First-principles data

[r²SCAN] yttrium indium bismuth oxide (Y₆InBiO₂) (Fm3̄m), [110] axis strained uniaxially by +1%: volumetric mass density = 6.712 g/cc, average nearest-neighbor distance = 2.588 angstrom, min. In–1NN distance = 3.377 angstrom, longest In–neighbour distance in the first coordination sphere = 3.418 angstrom, avg. transverse strain εT = -0.343 %
[SCAN+rVV10] calcium strontium tungsten oxide (Ca₂SrWO₆) (C2/m): formation enthalpy = -3.02 eV atom⁻¹
[PET-MAD-S 1.6+D3(BJ) (machine-learned potential)] InBN₂ (P4̄m2) (remark: without LO-TO splitting): maximum zone-center phonon frequency (no LO-TO splitting) = 913 cm^-1
[GGA-PBEsol] BiPbO₂F (P2₁/m), [001] axis strained uniaxially by -0.75%: static dielectric constant κ = 24.5
[r²SCAN] SnAu₂STe₂ (P3m1), in the unit cell of In₂SnSTe₂ (remark: doubtful: this method may have relaxed the cell to another structure than the given one; without LO-TO splitting): maximum zone-center phonon frequency (no LO-TO splitting) = 192 cm^-1
[r²SCAN] CsLi2ScBr6 (R-3): static dielectric constant κ = 7.4
[DFT-LDA] lutetium ruthenium gallium boride (LuRu₂Ga₂B) (P4/mmm): computed energy band gap = 0.00 eV
[r2SCAN+SOC] MoVSi₄C₆ (P3m1): N(E) within ~0.4 eV of EF = 0.322 states/eV per atom
[GGA-PBEsol] RbSnAs (R3m): stiffness matrix element C13 = 12.97 GPa, stiffness matrix element C33 = 50.68 GPa, stiffness matrix element C44 = 15.57 GPa, Poisson's ratio (Hill) = 0.243, isotropic aggregate VP = 3.274 km s⁻¹, vt (polycrystal) = 1.908 km s⁻¹
[MGGAC] Al₂GaSbP₂ (Cm): computed smallest direct gap = 1.482 eV
[GGA-PBEsol] cesium gold arsenide (Cs₂AuAs) (Cmcm), (001) biaxial strain, ε = +0.75%: elastic strain energy = 0.443 meV atom⁻¹, average in-plane stress (tensile positive) = 0.266 GPa
[r2SCAN+D3(BJ)] 1T-titanium disulfide: volume = 19.1 A^3/atom [observed: volume 19.14 Å³/atom (diffraction)]
[DFT-LDA] LuNi (Pm-3m): volume = 16.5 A^3/atom
[r²SCAN] zinc mercury oxide (ZnHgO₂) (C2/c), biaxially strained by -4.5% in the (001) plane, cell otherwise fixed: computed energy band gap = 1.54 eV
[GGA-PBEsol] indium gallium aluminum phosphide (In₃GaAlP₅) (R3m): computed smallest direct gap = 0.752 eV
[WC] NbO (Pm-3m), at 2.5 GPa: N(E) within ~0.2 eV of EF = 0.385 states/eV per atom
[PET-OMat-S+D3(BJ) (machine-learned potential)] yttrium scandium indium nitride (YScIn₂N₄) (I4/mmm): formation enthalpy = -0.90 eV atom⁻¹
[rev-vdW-DF2] Hf-V compound HfV₄ (C2/m), in the unit cell of HfNb₄: N(E) within ~0.2 eV of EF = 1.888 states/eV per atom
[DSH] InAl2N3 (P3m1), at 4.5 GPa: computed energy band gap = 2.77 eV
[DFT-LDA] BaPd2Ga (R-3m): volume = 22.2 A^3/atom
[HSE] ZrTa2C (Cmmm), +2% biaxial strain in the (001) plane: computed energy band gap = 0.00 eV
[HSE12s] V-Cu-Ir compound V₂Cu₃Ir₃ (P6̄m2), in the unit cell of V₂Ru₃Ir₃: computed energy band gap = 0.00 eV
[GGA-PBEsol] MgZnSe2 (R3m), -1.5% biaxial strain in the (0001) plane (remark: without LO-TO splitting): maximum zone-center phonon frequency (no LO-TO splitting) = 302 cm^-1
[HSE] rubidium cesium niobium sulfide (Rb₂CsNbS₄) (I4̄2m): computed smallest direct gap = 3.478 eV